Calculated properties

With PBEsol+D4, we obtain for trigonal Li₆OTe₂ in P3̄m1, #164 an E_form of -1.3 eV per atom. With SOGGA, we obtain for L21 GaCo₂Fe (remark: without LO-TO splitting) an ω_max(Γ) of 273 cm⁻¹. With EAM (force field), we obtain for trigonal CuAuCo in P3m1, #156 (+2% equibiaxial strain in (112̄0)) a total energy per atom referenced to zero strain of 6.956 meV per atom and an average in-plane stress (σxx + σyy)/2 (tensile > 0) of 4.107 GPa. Calculations on tetragonal CoZn₃N in P4/mmm, #123 (+2% strain applied along the [001] axis) with GGA-PBEsol yield a lowest zone-centre optic mode frequency (negative when imaginary) of -119.7 cm⁻¹. Calculations on orthorhombic Zn₂Mg₂STe₃ in Pmm2, #25 (under uniaxial strain of +3% in the [100] direction, other dimensions fixed) with OFR2 yield a calculated Eg^dir of 1.464 eV. Calculations on CaTi2O4-type Al₂MgO₄ (-0.5% strain applied along the [001] axis) with r²SCAN yield a calculated VBM–CBM gap of 6.2 eV. With HSE, we obtain for cubic Zr₈CN in Fm3̄m, #225 a νH of 0.275, a longitudinal acoustic velocity (polycrystalline average) of 5.973 km/s, a speed of sound (shear waves, polycrystal) of 3.330 km/s and a θD from the mean sound velocity of 412.1 K. With RPA@r2SCAN, we obtain for tetragonal CaSiO₂S in P4mm, #99 an E_form of -2.5 eV per atom. With HSE, we obtain for tetragonal SrBaNa₂Sb₂ in P4̄m2, #115 a calculated VBM–CBM gap of 1.8 eV. Calculations on trigonal Tl₃Pd₂ in P3̄m1, #164 (-2.4% equibiaxial strain in (101̄0)) with PET-OMat-S (machine-learned potential) yield a mean atomic volume of 23 Å^3/atom. With MS1, we obtain for ZrTaSi2O7 in C2 (remark: doubtful: it includes the strain energy of another functional's geometry) an E_form of -2.7 eV per atom. Calculations on hcp Co (-1% strain applied along the [11̄00] axis) with mBEEF (remark: doubtful: this method may have relaxed the cell to another structure than the given one) yield a net magnetization of 1.9 μ_B/atom. As measured, unstrained Co (P63/mmc) has a saturation moment per atom of 1.716 μB. Calculations on rhombohedral TaLaCa₂O₆ in R3̄, #148 with r2SCAN-L yield a mean atomic volume of 14 Å^3/atom. With PBEsol+D3(BJ), we obtain for rhombohedral ZnSe in R3m, #160 (+1% equibiaxial strain in (0001)) a calculated Eg^dir of 1.053 eV. In the lab, unstrained ZnSe (cubic, F-43m) shows a band gap of 2.6 eV. Calculations on tetragonal In₂SrSe₄ in I422, #97 (using the CaIn₂Se₄ cell parameters) with r²SCAN yield a mean nearest-neighbor separation of 2.693 Å and an avg. NN distance at the Sr site (8 neighbors) of 3.261 Å. Calculations on orthorhombic CuNiRhHf in Pmmm, #47 (+1.6% equibiaxial strain in (001)) with LDA (remark: doubtful) yield a total energy per atom referenced to zero strain of 6.490 meV per atom. With GGA-PBEsol, we obtain for FeCo5Al3Si3 in Imm2 a calculated VBM–CBM gap of 0.0 eV. Calculations on orthorhombic ZnLiCl₃ in Cmc2₁, #36 with r2SCAN+D3(BJ) yield a mean atomic volume of 21 Å^3/atom. With r²SCAN, we obtain for monoclinic Li₃PTeSe₃ in Cm, #8 (under biaxial strain of +1.5% in the (100) plane, other dimensions fixed) a mean nearest-neighbor separation of 2.386 Å, a shortest Te nearest-neighbour distance of 2.466 Å and a largest Te–ligand distance in the first coordination shell of 2.989 Å. Calculations on tetragonal WO₃ in P4/ncc, #130 with MACE-MPA-0 (machine-learned potential) yield a mean atomic volume of 14 Å^3/atom. Measurements on WO3 (P4/ncc) find a volume of 13.74 Å³/atom (diffraction). Calculations on elpasolite AlKCs₂F₆ in Fm3̄m, #225 with HSE yield a calculated Eg^dir of 9.001 eV. Calculations on monoclinic AgP₃O₆ in P2/m, #10 with GGA-PBEsol yield a mean atomic volume of 14 Å^3/atom. With TASK, we obtain for monoclinic Sr₂CAs₂BrI in Cm, #8 (remark: doubtful) a me* of 2.61 m_e. Calculations on Mo2CuAl9 in P312 with HSE yield a density of states within about 0.4 eV of the Fermi energy of 0.396 states/eV per atom.